α-CNa2O3 | r2SCAN | calculated smallest direct gap 4.032 eV
CO2 in P6222, at 9 GPa | optB88-vdW | calculated smallest direct gap 6.377 eV
MgZnO2 in Cm | HSE06@PBE | calculated smallest direct gap 3.890 eV; vs experiment: MgZnO2 (alloy, P63mc): band gap 4.5 eV (film)
Na2NbO6Ta in R3 | HSE06@PBE | calculated smallest direct gap 4.669 eV
AlAs6In7P2 in Pm, at 2 GPa | PBE (remark: doubtful: the gap is so narrow that the bands may be crossed or inverted) | calculated smallest direct gap 0.078 eV
B2NP in Pmm2, at 1.5 GPa | HSE06 | calculated smallest direct gap 1.548 eV
AgNaO in I4/mmm, +1% uniaxial strain along [001] | PBE | calculated smallest direct gap 1.392 eV
CdMg2O4Zn in Pm | PBEsol+D3 | calculated smallest direct gap 1.158 eV
Ga6N5P in P-6m2 | LDA | calculated smallest direct gap 0.200 eV
CdSn2ZnO4 in Imm2, at 1.5 GPa | rev-vdW-DF2 | calculated smallest direct gap 1.112 eV
HfO4Zr in P-4m2, +2.25% shear strain between [110] and [001] | HSE06@PBE | calculated smallest direct gap 6.359 eV
Cl3K2Na in I4/mmm, -1% biaxial strain in the (001) plane | HSE06@PBE | calculated smallest direct gap 6.198 eV